Simulation summary

At the PBE+D3(BJ) level, a 2D sheet of VSSe (180°-twisted bilayer, Se-on-Se stacking) shows a net spin moment of 0.2 μ_B/atom.
According to PBE, cubic HfMgZn4 in F-43m, no. 216 (1:1 superlattice) (remark: doubtful) has a near-Fermi-level density of states (DOS, window half-width ≈ 0.4 eV) of 0.578 states/eV per atom.
At the rev-vdW-DF2 level, 1T-TiSeS in P3m1, no. 156 (1:1 superlattice) (remark: doubtful) shows a near-Fermi-level density of states (DOS, window half-width ≈ 0.4 eV) of 0.265 states/eV per atom.
At the LDA level, a sheet of NiClBr (two layers, turned 180°, Cl over Cl) (remark: doubtful: the gap is so narrow that the bands may be crossed or inverted) shows a calculated electronic band gap of 0.0 eV.
According to PBE, trigonal SrMg2N2 in P-3m1, no. 164 has a unit-cell edge length a of 3.639 angstrom, a lattice constant c of 6.392 angstrom, a density of 3.720 g/cm^3, a mean nearest-neighbour distance of 2.293 angstrom and an avg. distance from Mg to its 4 NNs of 2.196 angstrom. Measurements on it find a = 3.622, c = 6.359 Å.
At the PBE+D3(BJ) level, hexagonal ordered W0.5Mo0.5S2 in P-6m2, no. 187 shows an electron effective mass of 0.55 m0.
According to PBE+D3, a 2D sheet of BiSbSTe2 (180°-twisted bilayer, Te-on-Te stacking) (remark: doubtful) has an E_vac − E_CBM of 4.3 eV.
According to PET-MAD-S 1.6 (machine-learned potential), hexagonal LiScSe2 in P-6m2, no. 187 has an enthalpy of formation of -1.6 eV atom⁻¹.
At the PET-OMAD-S+D3(BJ) (machine-learned potential) level, Y4SbBi3 in Pm-3m shows an enthalpy of formation of -1.1 eV atom⁻¹.
According to GFN1-xTB (tight binding), orthorhombic Al4P3N in Amm2, no. 38 has a volume of 19 A^3/atom.
At the LDA+SOC level, a 2D sheet of zirconium disulphide (180°-twisted bilayer, S-on-S stacking) shows an E_vac − E_CBM of 5.7 eV.
At the PBEsol level, tetragonal ScGaAlN3 in I4mm, no. 107 shows a density of 5.204 g/cm^3, a mean nearest-neighbour distance of 2.029 angstrom, a unit-cell edge length a of 3.049 angstrom, a lattice constant c of 12.61 angstrom and an avg. distance from Ga to its 6 NNs of 2.140 angstrom.